{"formula": "Au3Cd", "sg": "Fm-3m", "xc": "DFT (PBEsol)", "remark": "without LO-TO splitting", "highest zone-center phonon frequency [cm-1]": 136}
{"formula": "Al2CS", "sg": "R3m, #160", "xc": "DFT (PBE)", "remark": "without LO-TO splitting", "highest zone-center phonon frequency [cm-1]": 718}
{"formula": "CsTi2CP", "sg": "P4mm, #99", "xc": "PET-OMAD-S (machine-learned potential)", "remark": "without LO-TO splitting", "highest zone-center phonon frequency [cm-1]": 563}
{"formula": "Ti2Ta3C3Sn2", "sg": "P3m1, #156", "xc": "PET-OMat-S (machine-learned potential)", "remark": "without LO-TO splitting", "highest zone-center phonon frequency [cm-1]": 663}
{"formula": "ScTlS2 (scandium thallium sulfide)", "sg": "P63/mmc, #194", "case": "biaxial ε∥ = -1%, (10-10) plane", "xc": "DFT (PBEsol)", "remark": "without LO-TO splitting", "highest zone-center phonon frequency [cm-1]": 362}
{"formula": "1T-titanium diselenide", "case": "biaxial ε∥ = -1.6%, (0001) plane", "xc": "rev-vdW-DF2", "remark": "without LO-TO splitting", "highest zone-center phonon frequency [cm-1]": 307}
{"formula": "Cu3TeS3Cl", "sg": "R3m, #160", "case": "+1.6% equibiaxial strain in (0001), other strain components zero", "xc": "SevenNet-0 (machine-learned potential)", "remark": "without LO-TO splitting", "highest zone-center phonon frequency [cm-1]": 304, "experiment": "unstrained Cu3TeS3Cl (R3m): highest zone-centre phonon = 359 cm⁻¹ (powder, Raman)"}
{"formula": "Cd2AgIn intermetallic", "sg": "F-43m, #216", "xc": "vdW-DF-C09", "remark": "without LO-TO splitting", "highest zone-center phonon frequency [cm-1]": 130}
{"formula": "Li2PbSn intermetallic", "sg": "P4/mmm, #123", "case": "-3% [110] uniaxial strain", "xc": "vdW-DF-cx", "remark": "without LO-TO splitting", "highest zone-center phonon frequency [cm-1]": 284}
{"formula": "wurtzite gallium antimonide", "xc": "DFT (PBEsol)", "remark": "without LO-TO splitting", "highest zone-center phonon frequency [cm-1]": 223, "experiment": "GaSb (F-43m): highest zone-centre phonon = 226 cm⁻¹ (by Raman scattering, on a bulk sample)"}
{"formula": "TaSbBr", "case": "sheet, in the unit cell of TaAsBr", "xc": "MACE-MPA-0 (machine-learned potential)", "remark": "without LO-TO splitting", "highest zone-center phonon frequency [cm-1]": 145}
{"formula": "Mg4S2SeTe", "sg": "P3m1", "xc": "SevenNet-0+D3(BJ) (machine-learned potential)", "remark": "without LO-TO splitting", "highest zone-center phonon frequency [cm-1]": 369}
{"formula": "PbNi3S4 (lead nickel sulfide)", "sg": "Pmmm, #47", "xc": "PET-OMat-S (machine-learned potential)", "remark": "without LO-TO splitting", "highest zone-center phonon frequency [cm-1]": 403}
{"formula": "Ni4AgCuSn2", "sg": "P4/mmm", "xc": "DFT (PBE)", "remark": "without LO-TO splitting", "highest zone-center phonon frequency [cm-1]": 229}
{"formula": "chalcopyrite MgSiN2", "sg": "I-42d", "xc": "DFT (PBE)", "remark": "without LO-TO splitting", "highest zone-center phonon frequency [cm-1]": 850, "experiment": "MgSiN2 (wurtzite-derived orthorhombic, Pna21): highest zone-centre phonon = 1026 cm⁻¹ (powder, Raman)"}
{"formula": "Li2NbBiSe6", "sg": "R-3", "xc": "MACE-MPA-0 (machine-learned potential)", "remark": "without LO-TO splitting", "highest zone-center phonon frequency [cm-1]": 249}